Ca1 Ge2 Pd1 Ru1 [I-4m2]; PET-OMat-S (machine-learned potential); elastic constant C44: 46.21 GPa; Poisson's ratio (Hill average): 0.285; longitudinal speed of sound in a polycrystal: 4.834 km/s; transverse speed of sound in a polycrystal: 2.651 km/s; elastic Debye temperature: 331.9 K
Ba2 Li2 S5 Zr1 [C2/m]; r²SCAN+D3(BJ); hole mass (harmonic mean over directions): 0.651 m_e
Ag1 Au1 Se4 [P2/c]; PBEsol; bulk modulus: 42 GPa
Ca1 Cd1 O1 S1 [P6_3mc]; HSE06; formation energy: -1.8 eV per atom
Al1 Co1 Cu1 Ta1 [Pmm2]; PBEsol; density of states within about 0.2 eV of the Fermi level: 0.677 states/eV per atom; mean Fermi velocity: 3.186 10⁵ m/s; Drude plasma energy (mean over directions): 4.474 eV; resistivity times mean free path, ρλ (mean over directions): 10.40 10⁻¹⁶ Ω m²
Hf1 Se2 Te2 V1 [P-6m2], on the lattice of HfMoSe2Te2; r²SCAN+rVV10; net magnetic moment: 0.2 μB per atom
Ca3 O6 W1 [C2/m], -3% uniaxial strain along [100]; r²SCAN; lowest optical phonon at the zone centre (negative if imaginary): 15.70 cm⁻¹; mean electronic relative permittivity: 4.061; long-wavelength refractive index (mean over directions): 2.015
Ca1 O6 S2 [R3]; SCAN+rVV10; mean electron effective mass: 0.99 electron masses
HfZr3Ga2 [Fmm2]; HSE06 (remark: doubtful: it includes the strain energy of another functional's geometry); formation energy: -0.5 eV per atom
Au1 Ba1 Ga1 Sr1 [R3m]; r²SCAN; resistivity times mean free path, ρλ (in the basal plane): 38.06 10⁻¹⁶ Ω m²
Po1 Se2 [C2/m]; PET-MAD-S 1.6+D3(BJ) (machine-learned potential); shear modulus (Hill average): 10.34 GPa; Young's modulus (Hill average): 27.41 GPa; Poisson's ratio (Hill average): 0.325
ordered HgS0.8Se0.2 [R3m]; PBEsol; bulk modulus: 58 GPa
Cr4 Ta1 Ti1 [F-43m], -1% biaxial strain in the (110) plane; r²SCAN (remark: without LO-TO splitting); highest zone-center phonon frequency: 429 cm⁻¹
scheelite-type BaMoO4 [I4_1/a]; PBEsol; formation energy: -2.6 eV per atom [lab value: formation enthalpy -370 kcal/mol (298 K)]
chalcopyrite CdSiAs2; TASK; computed band gap: 1.8 eV [lab value: band gap 1.6 eV]
Be1 Hg1 Te3 Zn1 [Cc]; SevenNet-l3i5 (machine-learned potential); volume: 29 Å³ per atom